- ordered Hf<sub>0.75</sub>Zr<sub>0.25</sub>O<sub>2</sub> (No. 38), on the lattice of Hf3TiO8: PBEsol hole eff. mass (directional harmonic avg.) 1.125 m_0
- 4H-germanium, +3% biaxial strain in the (10-10) plane, other dimensions held: PET-MAD-S 1.6 (machine-learned potential) softest optical mode frequency at q = 0 (negative if unstable) 49.24 1/cm
- ordered In<sub>0.4</sub>Al<sub>0.6</sub>As (No. 160), -4.5% biaxial strain in the (0001) plane, other dimensions held: PBEsol m<sub>e</sub>* 0.32 m_0
- perovskite SrVO<sub>3</sub>: PBE magnetic moment per atom 0.00 μ_B/atom
- wurtzite CdSe (P63mc): PBEsol (remark: without LO-TO splitting) highest Γ-point phonon frequency 184 1/cm
- ordered Si<sub>0.75</sub>Ge<sub>0.25</sub>O<sub>2</sub> (No. 5): PBEsol volume 14.8 Å³/atom
- NiCuAl<sub>2</sub> (No. 123), +4.5% biaxial strain in the (001) plane: MS2 electronic density of states near the Fermi level (within about 0.2 eV) 0.269 states/eV per atom, average Fermi velocity 8.796 10⁵ m/s
- Au<sub>2</sub>CuSn (No. 12), at 0.5 GPa: PBE+SOC electronic density of states near the Fermi level (within about 0.2 eV) 0.278 states/eV per atom, average Fermi velocity 8.858 10⁵ m/s
- alpha-quartz germanium dioxide, +0.75% uniaxial strain along [11-20]: PBE mean transverse strain ε<sub>trans</sub> -0.155 %
- In2AlP2As (P3m1), on the lattice of In2GaP2As: HSE06 calculated smallest valence-to-conduction band gap at the same k-point 1.411 eV
- L21 Ni<sub>2</sub>CuSb: PBE electronic density of states near the Fermi level (within about 0.2 eV) 0.538 states/eV per atom, average Fermi velocity 5.893 10⁵ m/s, polycrystalline shear modulus in the Voigt-Reuss-Hill approximation 26.11 GPa, isotropic Young's modulus in the Voigt–Reuss–Hill (VRH) scheme 73.99 GPa, C11 151.8 GPa, C12 147.2 GPa
- fct PtFe, at 3 GPa: MEAM (force field) volume 13.0 Å³/atom; vs lab value: PtFe (P4/mmm) at ambient pressure: volume = 13.70 Å³/atom (diffraction)
- AuAlO2 (R-3m): revPBE (remark: doubtful) electronic density of states near the Fermi level (within about 0.2 eV) 0.055 states/eV per atom
- YZrNO<sub>2</sub> (No. 51): rSCAN m<sub>e</sub>* 0.47 m_0
- Fe<sub>4</sub>Co<sub>3</sub>Ni (No. 139): EAM (force field) C44 122.7 GPa, polycrystalline Poisson's ratio ν (Hill average) 0.341, speed of sound (longitudinal, polycrystalline) 5.520 km/s, shear sound speed (polycrystalline) 2.714 km/s, Θ<sub>D</sub> (elastic) 403.1 K
- RbBe<sub>2</sub>BO<sub>3</sub>F<sub>2</sub> (No. 155): PBE volume 13.2 Å³/atom; vs lab value: volume = 12.53 Å³/atom (293 K, diffraction)
- MgAl<sub>2</sub>S<sub>2</sub>Se<sub>2</sub> (No. 166): HSE06 calculated energy gap 3.36 eV
- L10 NiFe, started as Cmmm: PBEsol volume 10.8 Å³/atom; vs lab value: volume = 11.49 Å³/atom (diffraction)
- MoSSe, free-standing 2D crystal: SCAN (remark: doubtful) E<sub>vac</sub> − E<sub>VBM</sub> 6.26 eV
- Pd<sub>2</sub>Ni<sub>5</sub> (No. 166), spins ferromagnetic: PBEsol E<sub>form</sub> 0.08 eV atom⁻¹
- TaNbC (No. 156), +2% uniaxial strain along [1-100], other dimensions held: PBEsol ⟨d<sub>NN</sub>⟩ 2.183 Å, shortest C–X distance (X in the first shell) 2.182 Å, first-shell C bond distance (max.) 2.208 Å
- CdZn3Te4 (R3m): r²SCAN0 calculated smallest valence-to-conduction band gap at the same k-point 2.577 eV
- cuprous oxide (No. 224), +4.5% shear strain between [001] and [110]: PET-OMat-S (machine-learned potential) strain energy -0.661 meV atom⁻¹, shear stress -0.498 GPa
- Al (Fm-3m): vdW-DF-cx C44 37.17 GPa; vs lab value: C44 = 29 GPa (face-centred cubic, literature experiment)
- body-centered cubic rubidium, +3% uniaxial strain along [001], other dimensions held: r²SCAN+D3(BJ) electronic density of states near the Fermi level (within about 0.2 eV) 0.828 states/eV per atom, average Fermi velocity 8.173 10⁵ m/s, strain energy 0.511 meV atom⁻¹, uniaxial normal stress (compression negative) 0.061 GPa
- SnAl<sub>2</sub>HfO<sub>6</sub> (No. 123): RPBE m<sub>e</sub>* 0.50 m_0
- delafossite CuInO2 (R-3m): r2SCAN m<sub>e</sub>* 0.50 m_0
- GeNiSi (No. 216): MACE-MPA-0 (machine-learned potential) (remark: without LO-TO splitting) highest Γ-point phonon frequency 252 1/cm
- rhombohedral barium titanate (No. 160), -1.2% biaxial strain in the (0001) plane: PBE (remark: without LO-TO splitting) highest Γ-point phonon frequency 540 1/cm; vs lab value: unstrained BaTiO3 (R3m): highest zone-centre phonon = 522 cm⁻¹ (single crystal, Raman scattering)
- ordered CsCl<sub>0.25</sub>Br<sub>0.75</sub> (No. 65): RPBE (remark: doubtful: it includes the strain energy of another functional's geometry) E<sub>form</sub> -1.77 eV atom⁻¹
- L12 Pd<sub>3</sub>Pt (No. 221): PBE polycrystalline Poisson's ratio ν (Hill average) 0.385, speed of sound (longitudinal, polycrystalline) 4.255 km/s, shear sound speed (polycrystalline) 1.840 km/s, Θ<sub>D</sub> (elastic) 249.0 K
- VSbO<sub>5</sub> (No. 38), +2.25% shear strain between [001] and [010]: MACE-MPA-0 (machine-learned potential) strain energy 0.240 meV atom⁻¹, shear stress 0.234 GPa